Calculated properties

Cs$_2$Zn$_3$N$_2$Se [P6/mmm, No. 191] / MS2 (remark: doubtful: it includes the strain energy of another functional's geometry) / E$_f$ -0.12 eV/atom
Ba2Na2CS [P-6m2] / r²SCAN / volume per atom 25.2 Å³/atom
cubic CsGeBr$_3$ / r²SCAN / volume per atom 34.3 Å³/atom
Co22InB6 [Fm-3m] / PBE / a 10.50 angstrom
Li$_2$SrNb$_2$O$_7$ [Cmcm, No. 63], +0.75% biaxial strain parallel to (001) / PET-OMat-S (machine-learned potential) / volume per atom 12.4 Å³/atom [measured: unstrained Li2SrNb2O7 (Cmcm): volume 11.74 Å³/atom (diffraction)]
Y3Pd4FeSn5 [C2/m] / PBE / volume per atom 21.1 Å³/atom
ordered Hf$_{0.5}$Ti$_{0.5}$WMo [Imm2, No. 44], +1% biaxial strain parallel to (001) / WC / volume per atom 17.5 Å³/atom
Hf$_3$SSe$_5$ [R3, No. 146], biaxially strained by +1% in the (0001) plane, cell otherwise fixed / SCAN / hole effective mass (harmonic mean over directions) 0.619 mₑ
orthorhombic CaCl$_2$ [Pnnm, No. 58] / SevenNet-0 (machine-learned potential) / frequency of the lowest Γ-point optical mode (negative values denote imaginary frequencies) 22.06 1/cm
TeSe$_5$ [C2, No. 5], +2.4% biaxial strain parallel to (001) / PBE+D3(BJ) / distance from Te to its farthest first-shell neighbor 2.628 angstrom / strain along the (001) plane normal -1.469 %
karrooite (MgTi$_2$O$_5$), biaxially strained by +2% in the (100) plane, cell otherwise fixed / r²SCAN / elastic strain energy 9.620 meV/atom / mean in-plane normal stress in the tension-positive convention 6.956 GPa
TlGaSb2 [P-4m2] / vdW-DF-cx / elastic stiffness coefficient c$_{44}$ 20.61 GPa / ν$_{VRH}$ 0.305 / polycrystalline longitudinal sound velocity 3.112 km/s / aggregate shear-wave velocity V$_S$ 1.647 km/s / Debye temperature from elastic constants 169.8 K
Sc$_2$InN$_3$ [P-3m1, No. 164], +2% biaxial strain parallel to (0001) / LDA / volume per atom 11.6 Å³/atom
VFe$_2$Sn [I4/mmm, No. 139], biaxially strained by +1.5% in the (100) plane, cell otherwise fixed / PBE / DOS near E$_F$ (about ±0.4 eV) 0.788 states/eV per atom / max. atomic spin moment m$_s$ 1.573 μ_B / elastic strain energy 6.614 meV/atom / mean in-plane normal stress in the tension-positive convention 5.220 GPa
K2Te [Fm-3m], -0.5% biaxial strain in the (110) plane / MACE-MPA-0 (machine-learned potential) / volume per atom 46.1 Å³/atom [measured: unstrained K2Te (Fm-3m): volume 45.15 Å³/atom (diffraction)]
ordered Sn$_{0.25}$Ge$_{0.5}$Si$_{0.25}$O$_2$ [C2, No. 5] / PBEsol / effective mass of electrons 0.53 mₑ